crystal & symmetry & case & experiment & method & remark & theoretical band gap [eV] \\
\hline
Y3Co3Sn & Cmcm & - & - & AM05 & - & 0.00 \\
Cu3Au-type TiIr3 & - & at 6 GPa & - & HSE & - & 0.00 \\
Mg3HfTi2Ni6 & Cmmm & - & - & r²SCAN & - & 0.00 \\
AcRuCoO6 & P312 & - & - & optPBE-vdW & - & 0.00 \\
RuC4O4 (ruthenium tetracarbonyl) & Ibam & - & - & PBEsol+DMFT & - & 2.34 \\
Ca3Hf2Se7 & I4/mmm & - & - & GGA-PBEsol & - & 0.00 \\
InGa3PSb3 & Amm2 & -3% biaxial strain in the (100) plane & - & PBEsol+SOC & - & 0.00 \\
Sc5YGaN7 & R3m & - & - & HSE & - & 1.18 \\
HfTi2Cr2N5 & R3m & -3.6% biaxial strain in the (10-10) plane, other dimensions held & - & HSE & - & 0.00 \\
ferroelectric lithium niobate & - & - & optical gap = 3.8 eV (optical absorption) & r²SCAN & - & 3.93 \\
ZrHf2PtS8 & P3m1 & - & - & HSE & - & 1.39 \\
Au3AgIn3Bi2 & C2221 & - & - & HSE & - & 0.00 \\
C11b niobium disilicide & - & +2.25% shear strain between [100] and [001] & unstrained NbSi2 (P6222): band gap = 0 eV (a metal, no gap) & HSE03 & - & 0.00 \\
Zr2PdLi3Al2 & P3m1 & on the lattice of Zr2PdCu3Al2 & - & SOGGA & - & 0.00 \\
Sr2AuP & R3m & - & - & HSE & - & 1.06 \\
CrPtF6 & P-1 & spins alternating (100) planes & - & GGA-PBEsol & doubtful: the gap is so narrow that the bands may be crossed or inverted & 0.12 \\
anatase titanium dioxide & - & -0.5% uniaxial strain along [100] & unstrained TiO2 (anatase, I41/amd): band gap = 3.2 eV & GGA-PBEsol & - & 2.12 \\
Zn2Mg2SSe3 & P3m1 & - & - & GW (G₀W₀@HSE06) & - & 3.57 \\
SnCd3STe3 & P3m1 & +0.8% biaxial strain in the (11-20) plane & - & MS0 & doubtful: the gap is so narrow that the bands may be crossed or inverted & 0.03 \\
Zr4RuCo & I422 & - & - & MVS & - & 0.00 \\
6R-tantalum diselenide & - & +0.5% biaxial strain in the (0001) plane & unstrained TaSe2 (P63/mmc): band gap = 0 eV (a metal, no gap) & rVV10 & - & 0.00 \\
Ba4AsTe2Br & I4/mmm & on the lattice of Ba4SbTe2Br & - & HSE & - & 1.54 \\
InB4N5 & Imm2 & - & - & HSE12s & - & 3.26 \\
ZnCd3TeSe3 & R3m & - & - & HSE & - & 1.48 \\